Computed values

Calculations on Zn₄SiS₆ in Cc with HSE06@PBE yield a computed smallest direct gap of 2.730 eV.

With SevenNet-0 (machine-learned potential), we obtain for Au₅FBr₄ in I4/mmm (remark: doubtful: it relaxed to a cell whose proportions differ from the given one's by over 8%; without LO-TO splitting) a highest zone-center phonon frequency of 158 cm-1.

With LDA, we obtain for S in P3₁21 (remark: doubtful: it relaxed to a cell whose proportions differ from the given one's by over 8%) an elastic constant C33 of 136.1 GPa, an elastic constant C44 of 24.23 GPa and a Poisson's ratio (Hill average) of 0.286. As measured, S (amorphous, glassy) has a Poisson's ratio of 0.379 (273 K).

With rSCAN, we obtain for LiPb₂ReO₆ in Fm3̄m a formation energy of -1.6 eV/atom.

Calculations on BAs in P6₃/mmc with GFN1-xTB (tight binding) yield a bulk modulus of 75 GPa. Measurements on BAs (zinc blende, F-43m) find a bulk modulus of 148 GPa.

With PW91, we obtain for InCu₃O₂ in R3̄m (+3.6% biaxial strain in the (0001) plane, other dimensions held) a lowest optical phonon at the zone centre (negative if imaginary) of 40.15 cm⁻¹.

With PBE+U, we obtain for Eu₃La₂Ir₃Al₂ in I2₁3 a lattice constant a of 10.04 Å.

With GFN1-xTB (tight binding), we obtain for ordered PbS₀.₂₅Se₀.₇₅ in Imma a volume of 25 Å³/atom.

With mBJ, we obtain for ordered Hf₀.₇₅Zr₀.₂₅O₂ in P4̄m2 a hole mass (harmonic mean over directions) of 1.512 m_e.

With SCAN, we obtain for TiCu in P-6m2 (remark: doubtful: it includes the strain energy of another functional's geometry) a formation energy of 0.1 eV/atom. Measurements on TiCu (P4/nmm) find a formation enthalpy of -19.2 kJ/mol, or -0.0995 eV/atom (powder, high-temperature calorimetry).

Calculations on ordered In₀.₅Al₀.₅P₀.₅As₀.₅ in R3m with PBEsol yield a hole mass (harmonic mean over directions) of 0.153 m_e.

With PBE, we obtain for RuFe in Pm3̄m a density of states within about 0.2 eV of the Fermi level of 1.397 states/eV per atom, a mean Fermi velocity of 3.677 10⁵ m/s, an elastic constant C11 of 278.2 GPa, an elastic constant C44 of 152.3 GPa and a largest spin moment on one atom of 2.517 μB.